## K4 O3 Zn1 (Cc), (011) surface plane
DFT (r2SCAN) results
surface energy: 0.37 J m⁻²

## C2 Mg1 N3 Ti4 (P6_3/mmc)
DFT (r2SCAN) results
total magnetic moment per atom: 0.00 μ_B/atom

## Co5 Ir2 Pd8 (P-1), (212) surface plane, slab: large
DFT (r2SCAN) results
*H2O adsorption energy ΔE from r2SCAN: -0.54 eV
*NH3 adsorption energy ΔE from r2SCAN: -1.14 eV
r2SCAN adsorption energy difference (H2O minus NH3): 0.61 eV

## Ag24 Ca7 F48 Zn1 (Cmm2)
DFT (r2SCAN) results
volume: 15.4 Å3/atom

## As1 Cu1 Rb2 (Cmcm), (110) surface plane
r2SCAN+rVV10 results
surface energy: 0.42 J m⁻²

## Al3 Hf4 Re9 Sc2 (R-3m)
DFT (r2SCAN) results
calculated band gap: 0.00 eV

## Mg1 Se1 Si1 Sr4 Te2 (P6_3/mmc)
r2SCANh results
calculated lowest direct bandgap: 1.97 eV
mass density: 4.18 g/cm³
energy above the lowest-energy combination of other phases: 42 meV per atom

## S1 V4 W5 (Cmcm)
DFT-PBEsol results
bulk modulus K: 259 GPa

## Ba2 Ca3 N6 Si2 (C2/m)
DFT (r2SCAN) results
electronic contribution to the dielectric constant from r2SCAN: 5.15

## V16N17 (P-6m2)
DFT (r2SCAN) results
remark: the magnetic order is undecided
largest site-resolved magnetic moment: 0.23 μ_B
magnetic polarization J: 0.03 T
absolute spin polarisation at the Fermi level: 46 %
energy of the lowest non-ferromagnetic order relative to the ferromagnetic state: 0.0 meV per magnetic atom

## N-phase NaNbO3
the study of doping limits (r2SCAN, against HSE06's band edges) results
E_pin(p-type) − E_VBM: 1.67 eV
n-type doping limit below the conduction band minimum: 0.01 eV

## Cu1 Li15 Ni4 O32 P8 (P1)
r2SCAN+U results
mass density: 3.01 g/cm³
energy above the lowest-energy combination of other phases: 46 meV per atom

## Ir3 Y1 (R-3m)
DFT (r2SCAN) results
total magnetic moment per atom: 0.00 μ_B/atom

## Be5 Cu4 Hf1 Li6 S20 Sn4 (I-4)
r2SCANh results
formation energy from the elements: -1.00 eV atom⁻¹

## F1 Ga2 Lu1 Mg1 S6 Sr1 (P312)
r2SCAN+rVV10 results
bulk modulus K: 56 GPa

## Ruddlesden-Popper Sr2MoO4
DFT (r2SCAN) results
volume: 14.2 Å3/atom

## Na1 O6 Pa1 Sr1 Zr1 (Pc)
DFT (r2SCAN) results
rigidity modulus: 67 GPa
E: 169 GPa

## Hf1 O4 Si1 (Cmcm)
DFT (r2SCAN) results
mass density: 6.15 g/cm³
energy above the lowest-energy combination of other phases: 162 meV per atom
atomization energy per atom: 7.02 eV atom⁻¹
measured: Hf1 O4 Si1 (hafnon (zircon type), I41/amd): density 6.97 g/cm³

## Al2 Be1 O6 Si1 (P2_1/c), (100) surface plane
DFT (r2SCAN) results
ionization potential (IP): 7.61 eV

## Ca3 Co1 Li1 O6 (R-3c)
DFT (r2SCAN) results
total magnetic moment per atom: 0.18 μ_B/atom

## B1 ScN
r2SCAN+rVV10 results
bulk modulus K: 217 GPa
measured: bulk modulus 221 GPa (powder, synchrotron XRD in a diamond anvil cell to 53.9 GPa)

## CaO (P63/mmc)
G₀W₀@r2SCAN results
minimum vertical band gap from one-shot GW with spin-orbit coupling: 6.31 eV
calculated difference between the direct and fundamental band gaps (G0W0+SOC): 0.22 eV

## Ti2TaCN2 (P4/nmm)
DFT (r2SCAN) results
volume: 10.1 Å3/atom

## Ni3Cu6Ag2Au2Al6 (I4/mmm)
DFT (r2SCAN) results
bulk modulus K: 149 GPa